Calculated properties

At the r2SCAN+U level, orthorhombic La₂CoO₄ shows an atomic volume of 13.9 Å^3/atom. In the lab, it shows a volume of 13.50 Å³/atom (diffraction). According to DFT-r2SCAN, Cu7Ag2Au2 (space group P-1) has an atomic volume of 14.1 Å^3/atom. At the DFT-r2SCAN level, HfCu₂Zn (space group P6₃/mmc, hexagonal) shows an atomic volume of 14.8 Å^3/atom. According to DFT-r2SCAN, Ag4Zn5Ga (space group P4/mmm) has an atomic volume of 15.7 Å^3/atom. At the r2SCAN+rVV10 level, Ra₂SiPo₂S₂ (space group P2₁/m, monoclinic) shows an atomic volume of 34.5 Å^3/atom. According to DFT-r2SCAN, VFe₃Ni₄ (space group I4/mmm, tetragonal) has an atomic volume of 11.3 Å^3/atom. At the r2SCAN+rVV10 level, PbHgBr4 (space group C2/m) shows an atomic volume of 32.3 Å^3/atom. According to DFT-r2SCAN, Cs₂ReClF₅ (space group I4mm, tetragonal) has an atomic volume of 22.6 Å^3/atom. At the r2SCAN+U level, TiNb₃O₂Cl₇ (space group C2/c, monoclinic) shows an atomic volume of 23.1 Å^3/atom. At the r2SCAN+rVV10 level, C₃H₇NO₂ (space group P2₁2₁2₁, orthorhombic) shows an atomic volume of 8.0 Å^3/atom. Measurements on C3H7NO2 (P212121) find a volume of 8.29 Å³/atom (295 K, diffraction). At the DFT-r2SCAN level, Pt₃AuZn₈ (space group I4/mmm, tetragonal) shows an atomic volume of 17.4 Å^3/atom. At the DFT-r2SCAN level, Nb₃C₂ (space group P-3m1, trigonal) shows an atomic volume of 13.0 Å^3/atom.